First-principles data

Crystal	Symmetry	Case	Functional	Remark	Result	experimental value
Ga2AlN3	P-4m2	neutral Ga vacancy (site 2 of 3), 48-atom cell	HSE06 hybrid DFT	-	theoretical widest gap near the Fermi level 1.582 eV; theoretical gap between filled and empty levels 0.000 eV; net spin moment of the cell 1 μB; largest spin moment on one atom 0.213 μB	Ga2AlN3 (alloy, P63mc): band gap 4.09 eV (film, photoluminescence peak)
β-GaN	-	Cl dopant on a N site, 1/16 substitution	HSE06 hybrid DFT	doubtful: the moment doesn't fit the electron count, so bands are partly filled on this k-mesh	theoretical widest gap near the Fermi level 1.709 eV; theoretical gap between filled and empty levels 0.000 eV; net spin moment of the cell 1.5 μB; largest spin moment on one atom 0.059 μB	undoped GaN (zincblende, F-43m): band gap 3.3 eV (direct)
In4S3Se3	Cm	-	HISS	-	theoretical widest gap near the Fermi level 2.334 eV; theoretical gap between filled and empty levels 2.334 eV	-
Al₆P₂As₃Sb	Pmm2, orthorhombic	neutral vacant Al site (site 2 of 6), 24-site supercell	HSE06 hybrid DFT	-	theoretical widest gap near the Fermi level 1.040 eV; theoretical gap between filled and empty levels 0.000 eV	-
gahnite (Al₂ZnO₄)	-	Se dopant on a Zn site, 12.5% Se doping	evGW0@r²SCAN	-	theoretical widest gap near the Fermi level 4.872 eV; theoretical gap between filled and empty levels 4.872 eV	-
ordered Sn₀.₈Ge₀.₂Se₂	P3̄m1, trigonal	In dopant on a Sn site (site 2 of 2), 1/12 substitution	HSE06+D3(BJ)	-	theoretical widest gap near the Fermi level 0.658 eV; theoretical gap between filled and empty levels 0.000 eV	-
monoclinic Nb₂SrO₆	-	Se dopant on an O site (site 5 of 6), 1/24 substitution	HSE06 hybrid DFT	-	theoretical widest gap near the Fermi level 2.670 eV; theoretical gap between filled and empty levels 2.670 eV	undoped Nb2SrO6 (P21/c): band gap 4.18 eV (powder, UV-vis diffuse reflectance absorption edge)
SnPb₇Se₈	P1̄, triclinic	neutral vacant Se site (site 3 of 4), 32-site supercell	evGW@r²SCAN	-	theoretical widest gap near the Fermi level 0.299 eV; theoretical gap between filled and empty levels 0.299 eV	-
RbAgPtF6	P312	-	AM05	-	theoretical widest gap near the Fermi level 2.240 eV; theoretical gap between filled and empty levels 2.240 eV	-
hexagonal TiZnO₃	-	Se dopant on a Ti site, 1/8 substitution	r2SCAN meta-GGA	-	theoretical widest gap near the Fermi level 2.843 eV; theoretical gap between filled and empty levels 2.843 eV	undoped TiZnO3 (R-3): band gap 3.1 eV
chalcopyrite AlCuS₂	-	Pb dopant on an Al site, 1/8 substitution	DFT (PBEsol)	-	theoretical widest gap near the Fermi level 1.159 eV; theoretical gap between filled and empty levels 0.000 eV	undoped AlCuS2 (chalcopyrite, I-42d): band gap 3.49 eV
BiAlCd₂O₆	R3, rhombohedral	-	HSE06 hybrid DFT	doubtful	theoretical widest gap near the Fermi level 2.326 eV	-
InAl3P3As	Amm2	S substituting for P (next to 3 Al and 1 In), 1 in 12	r2SCAN meta-GGA	-	theoretical widest gap near the Fermi level 1.303 eV; theoretical gap between filled and empty levels 0.000 eV	-
CdPbBr₂I₂	C2/m, monoclinic	neutral vacant Pb site, 36-site supercell	HSE06+D3(BJ)	-	theoretical widest gap near the Fermi level 3.075 eV; theoretical gap between filled and empty levels 0.092 eV; net spin moment of the cell 2 μB; largest spin moment on one atom 0.152 μB	-
Bi₂O₂Se	I4/mmm, tetragonal	Re dopant on a Bi site, 1/18 substitution	HSE06 hybrid DFT	doubtful	theoretical widest gap near the Fermi level 0.421 eV	-
ordered Hf₀.₇₅Zr₀.₂₅S₂	C2/m, monoclinic	As dopant on a S site (site 4 of 4), 6.25% As doping	rVV10	doubtful	theoretical widest gap near the Fermi level 0.346 eV	-
PbCa₂Br₆	-	neutral vacant Br site (next to 1 Ca and 2 Pb) in a sheet, 27-site supercell	HSE06 hybrid DFT	-	theoretical widest gap near the Fermi level 2.329 eV; theoretical gap between filled and empty levels 1.070 eV; net spin moment of the cell 1 μB; largest spin moment on one atom 0.186 μB	-
B₅N₂P₂As	I4̄m2, tetragonal	-	TM	-	theoretical widest gap near the Fermi level 0.257 eV; theoretical gap between filled and empty levels 0.257 eV	-
AgC4N3	Ima2	-	HSE06+D3(BJ)	-	theoretical widest gap near the Fermi level 4.696 eV; theoretical gap between filled and empty levels 4.696 eV	-
GaCd₂CuTe₄	I4̄2m, tetragonal	In dopant on a Cd site, 1/8 substitution	HSE06 hybrid DFT	-	theoretical widest gap near the Fermi level 1.073 eV; theoretical gap between filled and empty levels 0.000 eV	-
WGaInO₆	P4̄2₁m, tetragonal	-	vdW-DF-cx	-	theoretical widest gap near the Fermi level 1.272 eV; theoretical gap between filled and empty levels 1.272 eV	-
InNH₅OF₄	P1̄, triclinic	neutral vacant H site (site 3 of 5), 24-site supercell	evGW@r²SCAN	doubtful	theoretical widest gap near the Fermi level 7.232 eV	-
thortveitite-type Sc2Ge2O7	C2/m	Ga substituting for Ge, 1 in 6	DFT (PBEsol)	-	theoretical widest gap near the Fermi level 4.015 eV; theoretical gap between filled and empty levels 0.000 eV	-
In₃Sc₂Y₃N₈	C2/m, monoclinic	-	DD-PBE0	-	theoretical widest gap near the Fermi level 2.137 eV; theoretical gap between filled and empty levels 2.137 eV	-
MnRa₂F₆	P3̄m1, trigonal	-	LMBJ	-	theoretical widest gap near the Fermi level 5.346 eV; theoretical gap between filled and empty levels 5.346 eV	-
AuRbI₄O₁₂	C2, monoclinic	neutral antisite Au on the I sublattice (site 1 of 2), 36-site supercell	DD-PBE0	-	theoretical widest gap near the Fermi level 3.600 eV; theoretical gap between filled and empty levels 3.600 eV; net spin moment of the cell 2 μB; largest spin moment on one atom 0.825 μB	undoped AuRbI4O12 (C2): band gap 2.5 eV
Sb₆STe₈	-	neutral vacant Te site (site 2 of 3) in a sheet, 30-site supercell	HLE17	-	theoretical widest gap near the Fermi level 0.963 eV; theoretical gap between filled and empty levels 0.963 eV	-
MnLi₂F₅	P1̄, triclinic	Cl dopant on a F site (next to 2 Li and 2 Mn), 1/20 substitution	r2SCAN meta-GGA	-	theoretical widest gap near the Fermi level 1.430 eV; theoretical gap between filled and empty levels 1.430 eV	-
Hg₃AsS₄Cl	P6₃mc, hexagonal	O dopant on a Cl site, 1/4 substitution	HSE06 hybrid DFT	-	theoretical widest gap near the Fermi level 1.067 eV; theoretical gap between filled and empty levels 1.067 eV; net spin moment of the cell 1 μB; largest spin moment on one atom 0.154 μB	undoped Hg3AsS4Cl (P63mc): band gap 2.41 eV (optical absorption)
VSe2	-	sheet	HSE06 hybrid DFT	-	theoretical widest gap near the Fermi level 1.175 eV; theoretical gap between filled and empty levels 1.175 eV; largest spin moment on one atom 1.248 μB	-
ordered Hf₀.₈Zr₀.₂S₂	P3̄m1, trigonal	Sn dopant on a Hf site (site 2 of 2), 1/12 substitution	HSE06+D3(BJ)	-	theoretical widest gap near the Fermi level 1.241 eV; theoretical gap between filled and empty levels 1.241 eV	-
CuNaRbP	P2₁/m, monoclinic	-	DD-r²SCANH	-	theoretical widest gap near the Fermi level 1.840 eV; theoretical gap between filled and empty levels 1.840 eV	-